- CuN₂O₆ (space group No. 88): r²SCAN+U E_f -0.44 eV atom⁻¹ [experiment: CuN2O6 (orthorhombic): formation enthalpy = -302.9 kJ/mol]
- Fe4BP2 (space group I4/mcm): r2SCAN (remark: the magnetic order is undecided) largest site-resolved magnetic moment 2.13 μB, net magnetization 0.00 T, magnitude of the spin polarization at the Fermi level 0.00 %, energy gain of the FM state over the most stable alternative spin configuration -4 meV per magnetic atom
- HfRbAsS (space group No. 11): r2SCAN atomic volume 25.7 Å³/atom
- MnLi₂Te₂ (space group No. 160): r2SCAN largest site-resolved magnetic moment 4.33 μB, net magnetization 0.00 T, energy gain of the FM state over the most stable alternative spin configuration -37.3 meV per magnetic atom
- Zr₃O₂ (space group No. 167), (11-23) surface plane: r2SCAN work function φ 3.40 eV
- La (space group No. 225): r²SCAN+rVV10 atomic volume 37.0 Å³/atom [experiment: La (P63/mmc): volume = 37.42 Å³/atom (diffraction)]
- ZrZn3 (space group P63/mmc), (21-30) surface: r2SCAN surface energy per unit area 1.50 J/m²
- weberite-type TaY₃O₇ (space group No. 20): HSE06 magnetization M 0.00 Bohr magnetons per atom
- SiB₂N₃ (space group No. 174): HSE06 calculated VBM–CBM gap 2.57 eV
- Hf₁₀BiCeO₂₄ (space group No. 1), (001) surface plane, on: anion: r2SCAN energy of adsorption E_ad of H bound to an anion -2.65 eV
- SrO (space group No. 194): r2SCAN E_f -2.89 eV atom⁻¹ [experiment: SrO (Fm-3m): formation enthalpy = -592 kJ/mol (298 K, Kubaschewski thermochemical tables)]
- Bi₂Si₄O₁₁ (space group No. 13): HSE06 calculated minimum direct band gap 5.28 eV